Calculated properties

formula	symmetry	case	method	remark	result	experimental value
Nb$_2$Ni$_3$Co	R$\bar{3}$m, rhombohedral	-	HSE03	-	average volume per atom 13 Å³ per atom	-
Cu$_3$MoN$_4$	Pmn2$_1$, orthorhombic	-	r²SCAN	-	crystal density 6.362 g cm⁻³; average distance from each atom to its closest neighbor 1.903 angstrom; lattice parameter a 6.212 angstrom; unit-cell parameter b 5.288 angstrom; unit-cell parameter c 5.446 angstrom; avg. NN distance at the Cu site (4 neighbors) 1.975 angstrom	-
PdAu$_2$Zn$_2$	R$\bar{3}$m, rhombohedral	-	vdW-DF-cx	doubtful: it includes the strain energy of another functional's geometry	E$_f$ -0.3 eV/atom	-
CuIn$_2$SbSe$_2$	I$\bar{4}$m2, tetragonal	-	PET-OMat-S+D3(BJ) (machine-learned potential)	-	G$_{VRH}$ 18.77 GPa; modulus of elasticity (Hill average) 50.17 GPa; C$_{11}$ 86.11 GPa; C$_{12}$ 30.26 GPa; C$_{13}$ 43.53 GPa; C$_{33}$ 56.76 GPa	-
Pb4SbBiO	I4mm	-	HSE	without LO-TO splitting	highest phonon wavenumber at q = 0 (without LO–TO splitting) 303 cm^-1	-
bismuth oxyselenide	I4/mmm, tetragonal	-	PET-OMAD-S (machine-learned potential)	-	bulk modulus K 84 GPa	-
LaAuAl	C2/m, monoclinic	-	GGA-PBEsol	-	E$_f$ -0.6 eV/atom	-
MgTlBiCl$_6$	P312, trigonal	(11$\bar{2}$0)-plane biaxial strain: -2.4%	GGA-PBEsol	-	average volume per atom 30 Å³ per atom	-
ZnPd$_2$In	P4/mmm, tetragonal	-	PBEsol+DMFT	-	largest paramagnetic-state d-shell local moment at long times 0.013 μ_B; largest instantaneous d-shell magnetic moment 0.618 μ_B; mass enhancement factor 1.013	-
In3NbS4	I-43m	-	r2SCAN+rVV10	-	average volume per atom 27 Å³ per atom	-
LiOsF$_6$	P312, trigonal	-	r²SCAN	without LO-TO splitting	highest phonon wavenumber at q = 0 (without LO–TO splitting) 681 cm^-1	-
In2Al2P3Sb	R3m	+1% biaxial strain in the (11-20) plane	GGA-PBEsol	-	average volume per atom 25 Å³ per atom	-
ordered Sc$_{0.5}$In$_{0.5}$N	R$\bar{3}$m, rhombohedral	-	mBJ	-	directional harmonic mean hole mass ⟨1/m$_h$*⟩⁻¹ 0.489 m_0	-
VPd3Au2	Cmmm	on the lattice of TiPd3Au2	r²SCAN	-	electronic DOS in a window of about ±0.2 eV centered on the Fermi energy 0.585 states/eV per atom; spin polarisation of the electronic states near the Fermi level 38.25 %; maximum site-projected spin moment 1.984 μ_B	-
Mg2Al2Te4Se	P-3m1	+1% uniaxial strain along [1-100]	ωB97X	-	calculated minimum direct band gap 6.064 eV	-
Ga6Si5	R-3c	-	HSE	-	lowest ω$_{opt}$(Γ) (< 0 if imaginary) 52.13 cm^-1	-
Pb2Cd2S3Se	R-3m	+3.6% shear strain between [1-100] and [0001]	HSE	without LO-TO splitting	highest phonon wavenumber at q = 0 (without LO–TO splitting) 253 cm^-1	-
TiMnTe$_4$	P$\bar{3}$m1, trigonal	-	rVV10	-	lowest ω$_{opt}$(Γ) (< 0 if imaginary) 24.74 cm^-1	-
ZrAuAl	P6$_3$/mmc, hexagonal	-3% uniaxial deformation along [11$\bar{2}$0]	HSEsol	-	electronic DOS in a window of about ±0.2 eV centered on the Fermi energy 0.306 states/eV per atom; strain energy 11.62 meV/atom; uniaxial stress (tension positive) -7.100 GPa	-
Ba$_2$Zn$_3$	Immm, orthorhombic	-	mBEEF	-	electronic DOS in a window of about ±0.2 eV centered on the Fermi energy 0.621 states/eV per atom	-
ordered InAs$_{0.4}$Sb$_{0.6}$	Imm2, orthorhombic	-	GGA-PBEsol	-	E$_f$ -0.1 eV/atom	-
Hf3NbC4	Pm-3m	-	MS-PBEl	-	E$_f$ -0.9 eV/atom	-
Ta2Mo3IrAl2	P4mm	-	MACE-MPA-0 (machine-learned potential)	-	bulk modulus K 198 GPa	-
NbS	I41md	-	r²SCAN	-	average volume per atom 16 Å³ per atom	NbS (P-6m2): volume 15.55 Å³/atom (diffraction)